Simulation summary

Within vdW-DF3-opt2, matlockite-type SrClF is found to have an elastic constant C33 of 80.6 GPa, an elastic constant C44 of 29.6 GPa and an elastic constant C66 of 32.8 GPa. Measurements on it find a C33 of 76.8 GPa (ultrasonic and Brillouin scattering), a C44 of 28.7 GPa (ultrasonic and Brillouin scattering) and a C66 of 31.5 GPa (ultrasonic and Brillouin scattering).
Within r2SCAN with independent particles and HSE06's gap, at long wavelengths, CuB2O4 in I-42d (on the r2SCAN structure) is found to have a refractive index of 1.77 and a birefringence of 0.0412. Experiment gives CuB2O4 (I-42d) a refractive index of 1.75 (at 589 nm) and a size of the birefringence of 0.0031 (at 800 nm, 293 K, static birefringence at the 1.55 eV probe energy).